DFT results

Crystal; Symmetry; Case; Method; Remark; Result; measured
LaRu2SiAs; I4mm; at 4 GPa; r²SCAN+SOC; -; mean atomic volume 17.7 Å³/atom; -
Sn2PtS3Se3; P3m1; -; PET-OMat-S+D3(BJ) (machine-learned potential); -; mean atomic volume 22.0 Å³/atom; -
Ag2P4Sr; I4/mmm, #139; -; WC; -; density of electronic states g(E) within roughly 0.2 eV on either side of the Fermi level 0.366 states/eV per atom; -
In2RhY; Cmcm, #63; -; v2-sregTM; -; density of electronic states g(E) within roughly 0.2 eV on either side of the Fermi level 0.552 states/eV per atom; -
MgO3Zn2; I-4m2, #119; at a pressure of 6 GPa; hybrid DFT (HSE06); -; calculated minimum direct band gap 3.162 eV; MgO3Zn2 (alloy, P63mc): band gap 3.99 eV (film, optical transmission)
ZnGa2SnO6; P-3m1; -; rVV10; doubtful: two programs disagree under rVV10; C33 65.44 GPa; -
AlAu3Zn2; Cmmm, #65; at a pressure of 10 GPa; hybrid DFT (HSE06); -; density of electronic states g(E) within roughly 0.2 eV on either side of the Fermi level 0.160 states/eV per atom; -
CaCu2GeTe4; I-42m, #121; -2.4% (100) biaxial strain; hybrid DFT (HSE06); without LO-TO splitting; maximum zone-center phonon frequency (no LO-TO splitting) 240 1/cm; -
B2 NiMn; Pm-3m; -; AM05; -; net spin moment 2.16 μB/atom; -
Li2MgSe4Sn; I-4, #82; -; hybrid DFT (HSE06); -; calculated band gap 2.82 eV; Li2MgSe4Sn (orthorhombic): band gap 2.62 eV
V; Im-3m; -1.5% uniaxial strain along [111]; hybrid DFT (HSE06); -; calculated band gap 0.00 eV; unstrained V (Im-3m): band gap 0 eV (a metal, no gap)
C2N2S2Zn; P21/c, #14; -; rVV10; -; mean atomic volume 17.8 Å³/atom; -
Al4AsNSb2; R3m, #160; -; DFT (r2SCAN); -; "density ρ 4.033 g/cm^3; nearest-neighbor distance averaged over all atoms 2.328 angstrom; cell parameter a 3.986 angstrom; c-axis length 39.53 angstrom; avg. NN distance at the N site (4 neighbors) 2.225 angstrom"; -
Sc2MnRu3Si4; C222; -; DFT (PBEsol); doubtful: it relaxed to a cell whose proportions differ from the given one's by over 8%; formation energy per atom -0.74 eV per atom; -
FrRbSSe3; Cm, #8; -; DFT (PBEsol); -; "mean nearest-neighbour distance of Se 2.304 angstrom; mean nearest-neighbour distance of S 2.208 angstrom"; -
AgInSTe; Cc, #9; -; vdW-DF-C09; doubtful: the gap is so narrow that the bands may be inverted; hole effective mass (harmonic mean over directions) 0.123 m0; -
hexagonal InFeO3; P63/mmc; at 12 GPa; DFT (r2SCAN); not the ground state; lowest optical-branch frequency at the BZ center (negative for an imaginary mode) 80.46 1/cm; -
MnFeNiGa; F-43m; -; DFT (PBEsol); -; "density of electronic states g(E) within roughly 0.2 eV on either side of the Fermi level 0.624 states/eV per atom; average Fermi velocity 1.602 10⁵ m/s; DOS spin polarization near EF 83.79 %; polycrystalline shear modulus in the Voigt-Reuss-Hill approximation 87.49 GPa; isotropic Young's modulus in the Voigt–Reuss–Hill (VRH) scheme 230.4 GPa; C11 261.9 GPa"; -
half-Heusler CoSbTi; -; -0.75% (001) biaxial strain; PET-MAD-S 1.6 (machine-learned potential); -; mean atomic volume 16.5 Å³/atom; -
GeH3K; P21/m, #11; -; r²SCAN+D3(BJ)-ATM; -; "average ε∞ 3.628; long-wavelength refractive index n∞ averaged over polarisation directions 1.905"; -
SnPb3STeSe2; Pmm2; -; DFT (r2SCAN); -; "cell parameter a 4.363 angstrom; lattice constant b 8.717 angstrom; c-axis length 6.325 angstrom; density ρ 7.304 g/cm^3; nearest-neighbor distance averaged over all atoms 2.927 angstrom; d_min(Se–first shell) 2.995 angstrom"; -
ordered In0.25Al0.75As; P3m1, #156; -; rev-vdW-DF2; -; formation energy per atom -0.42 eV per atom; -
AgCuIn2S4; I-4, #82; -; DFT (r2SCAN); -; mean atomic volume 22.8 Å³/atom; -
Cr3HfMoZr; R3m, #160; -; DFT (PBEsol); -; calculated band gap 0.00 eV; -